DFT results

| compound | space group | case | theory | remark | result | observed |
|---|---|---|---|---|---|---|
| Br$_{3}$CsNi | P6$_{3}$/mmc, hexagonal | - | r2SCAN+U+rVV10 | - | mean atomic volume 29.9 Å³/atom | volume 29.66 Å³/atom (100 K, diffraction) |
| BeS$_{2}$Zn | Cm, monoclinic | at 300 K | r2SCAN | - | lattice thermal conductivity κ$_{L}$ of an individual 100 nm crystallite along the a axis 5.4 W/mK; lattice thermal conductivity κ$_{L}$ of an individual 100 nm crystallite along the b axis 11 W/mK; lattice contribution to the thermal conductivity along c within one grain of size 100 nm 6.1 W/mK | - |
| GeN$_{4}$SnZn$_{2}$ | Pmn2$_{1}$, orthorhombic | at 600 K | r2SCAN | - | frequency below which phonons contribute 50% of κ$_{L}$ in 100 nm grains 89 cm-1; frequency below which phonons contribute 90% of κ$_{L}$ in 100 nm grains 200 cm-1 | - |
| BaSr3Sb2O | I4mm | - | r2SCAN+SOC | The undoped crystal's own electrons and holes change the coefficient by 10 μV/K or more up to 10¹⁸ per cm³ at 900 K, and the second set's often at heavier doping and lower temperature too. Those values hang on the gap, and on giving electrons and holes the same relaxation time. r2SCAN usually makes a gap too narrow. HSE06 gives these bands a gap of 1.13 eV | intrinsic carrier concentration n$_{i}$ at T = 600 K 2.7e+15 cm⁻³; intrinsic carrier concentration n$_{i}$ at T = 900 K 1.1e+17 cm⁻³ | - |